{"compound": "layered lithium iron(III) oxide", "system": "pH: 14", "method": "a Pourbaix diagram (r2SCAN+U, with tabulated energies of ions and oxides)", "thermodynamic driving force for aqueous decomposition at pH 14 and a potential of 1.23 V [eV/atom]": 0.12, "mole fraction of constituent elements other than O and H leached or evolved as gas at 1.23 V, pH 14 [%]": 50, "volume ratio of oxygen-containing solid products to the parent phase at pH 14 and 1.23 V": 0.7}